1. trigonal HgSbP (P3m1, trigonal), (0001) facet, another cut: r2SCAN+rVV10 γ_surf 0.42 J/m²
2. Ba4Sb2Te (I-42d), (213) surface: DFT (r2SCAN) γ_surf 0.52 J/m²
3. cubic Hf2MnIr (Fm-3m, cubic): DFT (r2SCAN) magnetic moment 0.00 μ_B/atom
4. orthorhombic Ca2(SO4)S (Pbcm, orthorhombic): hybrid DFT (HSE06) calculated band gap 3.94 eV
5. monoclinic NaAlP2S6 (C2, monoclinic): r2SCAN+rVV10 calculated direct band gap 3.28 eV
6. monoclinic Pt2Sc2O7 (C2/c, monoclinic): DFT (r2SCAN) enthalpy of formation -2.06 eV/atom
7. monoclinic NaDyO2 (C2/c, monoclinic): r2SCAN+rVV10 (remark: 4f moments left out) magnetic moment 0.00 μ_B/atom
8. NaWS4 (P1): hybrid DFT (HSE06) calculated band gap 1.95 eV
9. MgHf5N6 (C2/m), neutral N vacancy, N-rich: DFT (r2SCAN) E_form 3.99 eV
10. Heusler Co2ZrSn (Fm-3m, cubic): DFT (r2SCAN) magnetic moment 0.50 μ_B/atom; vs measured: saturation moment per atom = 0.4525 μB
11. rock-salt vanadium(IV) carbide (Fm-3m, cubic): DFT (r2SCAN) magnetic moment 0.00 μ_B/atom
12. monoclinic Nb3Si5As (C2, monoclinic), (20-1) facet: r2SCAN+rVV10 γ_surf 1.93 J/m²
13. monoclinic CoSiTe (P2_1/c, monoclinic): r2SCAN+rVV10 shear modulus 93 GPa, Young's modulus (Y) 224 GPa
14. tetragonal Li2CaLa2Ta2SiO12 (I4_1/acd, tetragonal): DFT (r2SCAN) electron self-trapping energy 0.80 eV, separation between the self-trapped electron level and the bottom of the conduction band 1.96 eV, depth of the small electron polaron state localised on tantalum 1.96 eV
15. cubic BaRuGa3 (Pm-3m, cubic): DFT (r2SCAN) enthalpy of formation -0.53 eV/atom
16. orthorhombic PtAg2 (Cmcm, orthorhombic), (010) facet: r2SCAN+rVV10 γ_surf 1.40 J/m²
17. Tl2Si4O9 (P63/m): DFT (r2SCAN) shear modulus 63 GPa, Young's modulus (Y) 158 GPa
18. rhombohedral Ba3NF3 (R-3, rhombohedral): r2SCAN+rVV10 magnetic moment 0.00 μ_B/atom
19. triclinic LiScHf4Zr15O39 (P1, triclinic): hybrid DFT (HSE06) calculated band gap 2.15 eV
20. rhombohedral BaSn(BO3)2 (R-3, rhombohedral), (10-14) facet: DFT (r2SCAN) VBM depth below vacuum 6.01 eV
21. hexagonal PtTe (P6_3/mmc, hexagonal): DFT (r2SCAN) magnetic moment 0.00 μ_B/atom
22. cubic Lu4SbAs3 (Pm-3m, cubic): r2SCAN+rVV10 enthalpy of formation -1.53 eV/atom
23. tetragonal Mg3ZnTe4 (I-42m, tetragonal): hybrid DFT (HSE06) calculated band gap 2.92 eV
24. monoclinic neodymium orthotantalate (P2_1/c, monoclinic): DFT (r2SCAN) enthalpy of formation -3.48 eV/atom